r2SCAN+U gives Ba3CdCo2O6 in C2 a free path beyond which half of the heat is carried at 300 K by the Boltzmann equation in r2SCAN+U of 25.2 nm and a share of the heat-carrying phonons' scattering that is by four-phonon collisions at 300 K by the Boltzmann equation in r2SCAN+U of 14.0 %.
r2SCAN+U predicts that SmMoO3 in R-3 has a free path beyond which half of the heat is carried at 300 K by the Boltzmann equation in r2SCAN+U of 61.1 nm and a share of the heat-carrying phonons' scattering that is by four-phonon collisions at 300 K by the Boltzmann equation in r2SCAN+U of 4.0 %.
r2SCAN predicts that the (010) surface of LaYNb2O2N4 in Pmc21 has an ionization energy of 5.08 eV.
r2SCAN, of the electrons alone, at long wavelengths predicts that rhombohedral sodium trioxovanadate(V) in No. 161 has a birefringence of 0.326 and a refractive index of 2.259. Experiment gives NaVO3 (β, metamunirite, Pnma) a refractive index of 1.78 (at 589 nm, least principal value).
r2SCAN predicts that TaC in P63/mmc has an energy of formation of -0.64 eV/atom. In experiments on TaC (Fm-3m), the formation enthalpy is -144.1 kJ/mol, or -0.7467 eV/atom (compiled thermochemical value).
scattering in proportion to the density of states in r2SCAN with spin-orbit coupling gives monoclinic CsCuPSe3 in No. 14 (temperature: 300, doping: 20) a Seebeck coefficient with 10²⁰ electrons per cm³ at 300 K, with scattering in proportion to the density of states of -78 μV/K and a Seebeck coefficient with 10²⁰ holes per cm³ at 300 K, with scattering in proportion to the density of states of 115 μV/K.
r2SCAN gives a (310) slab of orthorhombic Ti2SnO6 in No. 60 a surface energy of 1.24 J/m2.
r2SCAN+rVV10 predicts that triclinic Ca9Sn3Si4O16I8 in No. 1 has a shear modulus of 13 GPa and a Young's modulus of 33 GPa.
r2SCAN+U gives Cs5NiO2(O2)2 in P-1 a calculated band gap of 0.32 eV.
HSE06 gives hafnon (hafnium orthosilicate) (temperature: 300) a lattice thermal conductivity in its best direction at 300 K by the Boltzmann equation in HSE06 of 21.74 W/(m K), a mean lattice thermal conductivity with one isotope of each element at 300 K by the Boltzmann equation in HSE06 of 19.55 W/(m K), a share of the heat-carrying phonons' scattering that is by four-phonon collisions at 300 K by the Boltzmann equation in HSE06 of 3.1 %, a free path beyond which half of the heat is carried at 300 K by the Boltzmann equation in HSE06 of 77.9 nm, a lattice thermal conductivity along a at 300 K by the Boltzmann equation in HSE06 of 18.26 W/(m K) and a lattice thermal conductivity along b at 300 K by the Boltzmann equation in HSE06 of 18.26 W/(m K). When it is measured, the thermal conductivity is 13.3 W/(m K) (polycrystal, 97.6% dense, 303 K, laser flash and hot disk).
HSE06, with r2SCAN's spin-orbit correction predicts that hexagonal RbNbS2 in No. 194 (wavelength: 850, thickness: 1500, diameter: 20, bias: 2, gap: HSE06, bands: hse06) has a calculated band gap in the photodiode of 1.23 eV.
r2SCAN gives SiTe2 in Fdd2 a density of 4.23 g/cm³, an energy above competing phases of 15 meV/atom and a cohesive energy of 3.16 eV/atom. Experiment gives SiTe2 (CdI2 type, P-3m1) a density of 4.39 g/cm³ (pycnometry).
HSE06 predicts that double perovskite lanthanum zinc titanate has an electronic permittivity of 4.70, a lowest optical vibration at Γ of 85 cm⁻¹ and a highest vibration at Γ, with the longitudinal shift of 712 cm⁻¹.
r2SCAN gives a (11-1) slab of monoclinic aluminium arsenate in No. 13 a surface energy of 1.23 J/m2.
HSE06 gives MgAl2TiN4 in Pmn21 a calculated least direct gap of 4.97 eV.
r2SCAN gives tetragonal NaCu7Ti2Se8 in No. 115 a volume of 20.9 Å³/atom.